Crystal & Symmetry & measured & Functional & Volume [Å³ per atom] \\
\hline
Pd$_{5}$Al$_{2}$ & Ibam, orthorhombic & - & DFT (r2SCAN) & 14.7 \\
La2WN3 & Immm & - & DFT (r2SCAN) & 15.9 \\
Al11S16 & P-4m2 & - & DFT (r2SCAN) & 18.3 \\
La$_{3}$CuCl$_{3}$ & I4$_{1}$32, cubic & - & r2SCAN+rVV10 & 29.0 \\
Sc$_{2}$PdGe & Fm-3m, cubic & - & DFT (r2SCAN) & 18.4 \\
stannite Cu$_{2}$CdSiTe$_{4}$ & - & - & DFT (r2SCAN) & 27.9 \\
Ag3O & P-31m & volume = 15.16 Å³/atom (diffraction) & DFT (r2SCAN) & 15.3 \\
Rb$_{3}$Au$_{3}$P$_{2}$ & R-3m, rhombohedral & - & r2SCAN+rVV10 & 28.3 \\